Calculated properties

Calculations on the (010) surface plane of sanmartinite (ZnWO₄) (11.6 Å thick film) with DFT (PBEsol) yield an ionization energy of 7.27 eV.

Calculations on the (101̄0) surface plane of 4H-SiC (No. 186) (5.3 Å layer with hydrogen surface passivation) with HSE03 yield an ionization energy of 5.62 eV.

With DFT (PBE), we obtain for the (11-20) surface of MgSnBi2 (R3m) (9.7 Å film) an ionization energy of 4.38 eV.

Calculations on the (0001) surface of trigonal Te (P3121) (6.0 Å film) with PBE+D3(BJ) yield an ionization energy of 5.62 eV. In the lab, Te (P3121) shows an ionisation energy of 4.9 eV (sum of gap and electron affinity).

With DFT (PBEsol), we obtain for the (112̄0) surface plane of trigonal MgSiAs₂ (No. 156) (4.0 Å thick film) an ionization energy of 5.49 eV.

With DFT (PBE), we obtain for the (11-20) surface of CdZn4S4Se (R3m) (3.9 Å film) an ionization energy of 6.11 eV.

With DFT (r2SCAN), we obtain for the (100) surface plane of orthorhombic Ga₃PAs₂ (No. 44) (3.9 Å thick film) an ionization energy of 5.58 eV.

Calculations on a (100) film of SrCdGeTe4 (about 13 Å thick (on the ordered crystal's own axes)) with DFT (PBE) yield an ionization energy of 5.41 eV.

Calculations on the (010) surface plane of orthorhombic Ga₃P₂As (No. 44) (11.8 Å thick film) with DFT (PBE) yield an ionization energy of 5.11 eV.

With HSE03, we obtain for the (110) surface plane of cubic GaAs (10.0 Å thick film) an ionization energy of 5.23 eV. In experiments on the (110) surface of GaAs (F-43m), the ionisation energy is 5.4 eV (single crystal, (110) face, cleaved surface, photoelectric yield spectra).

With DFT (PBE), we obtain for a (100)-oriented film of NaZnSb (~9 Å thick, outermost Zn replaced by Sn) an ionization energy of 3.66 eV.

Calculations on the (112̄0) surface plane of rhombohedral Sc₃AlN₄ (No. 166) (7.8 Å thick film) with DFT (PBE) yield an ionization energy of 3.38 eV.

With DFT (PBE), we obtain for the (112̄0) surface plane of rhombohedral ZnHgSTe (No. 160) (6.5 Å thick film) an ionization energy of 5.47 eV.

Calculations on the (010) surface of LaTaO4 (P2/c) (11.3 Å film) with PBE0@PBE yield an ionization energy of 8.28 eV.

Calculations on a freestanding sheet of rhombohedral In₂SeS (No. 160) (thickness of 2 layers) with rev-vdW-DF2 yield an ionization energy of 5.91 eV.

Calculations on the (010) surface plane of m-LaNbO₄ (17.1 Å thick film) with DFT (PBE) yield an ionization energy of 6.66 eV.

Calculations on the (112̄0) surface plane of rhombohedral CdZnTe₂ (No. 160) (6.8 Å thick film) with DFT (PBE) yield an ionization energy of 5.27 eV.

With DFT (LDA), we obtain for a freestanding sheet of trigonal ZrSn₃Se₈ (No. 164) (layer number N = 1) an ionization energy of 6.15 eV.

With DFT (LDA), we obtain for the (0001) surface plane of hexagonal K₃Sb (5.3 Å thick film) an ionization energy of 2.49 eV. Experiment gives K3Sb (phase not stated) an ionisation energy of 2.6 eV (film, photoelectric threshold energy, photoemission threshold).

Calculations on a freestanding sheet of α-GeSe (No. 62) (thickness of 3 layers) with PBE+rVV10L yield an ionization energy of 4.52 eV. Experiment gives GeSe (orthorhombic (GeS-type, Pnma)) an ionisation energy of 5.47 eV (photoemission).

Calculations on a sheet of Bi2PV3C6 with optB88-vdW (remark: doubtful) yield an ionization energy of 5.99 eV.

With DFT (LDA), we obtain for the (010) surface plane of monoclinic LaYSc₂O₆ (No. 8) (6.9 Å thick film) an ionization energy of 4.77 eV.

Calculations on a (100) film of HfTiO4 (about 8 Å thick, with Se for the outermost O) with hybrid DFT (HSE06) yield an ionization energy of 7.82 eV.

With DFT (PBEsol), we obtain for the (100) surface plane of antiferrodistortive SrTiO₃ (8.2 Å thick film) an ionization energy of 6.21 eV. When SrTiO3 (cubic perovskite, Pm-3m) is measured, the ionisation energy is 7.5 eV ((001) face, photoelectron spectroscopy).

With vdW-DF-C09, we obtain for the (112̄0) surface plane of trigonal MgGeN₂ (No. 156) (9.6 Å thick film) an ionization energy of 4.66 eV.

Calculations on a freestanding sheet of orthorhombic Hg₂SiO₄ (No. 70) (thickness of 2 layers) with HSE06@PBE yield an ionization energy of 7.99 eV.

Calculations on the (010) surface plane of monoclinic Ge₂SeTe (No. 8) (6.1 Å thick film) with hybrid DFT (HSE06) yield an ionization energy of 5.35 eV.

With DFT (PBEsol), we obtain for the (112̄0) surface plane of trigonal GaAl₃N₄ (No. 156) (4.7 Å thick film) an ionization energy of 5.47 eV.

Calculations on the (112̄0) surface plane of trigonal LiGaS₂ (No. 156) (3.8 Å thick film) with PBE0@PBE yield an ionization energy of 7.72 eV.

With hybrid DFT (HSE06), we obtain for the (112̄0) surface plane of wurtzite InSb (No. 186) (9.2 Å thick film) an ionization energy of 5.14 eV. Experimentally, InSb (F-43m) has an ionisation energy of 4.77 eV.

Calculations on a lead-for-gallium substitution (Pb_Ga) in a sheet of AlGaCl₆ (1 of 4 replaced) with DFT (r2SCAN) yield an ionization energy of 6.98 eV.

Calculations on the (110) surface plane of tetragonal SnPbS₂ (No. 123) (8.7 Å thick film) with DFT (r2SCAN) yield an ionization energy of 3.77 eV.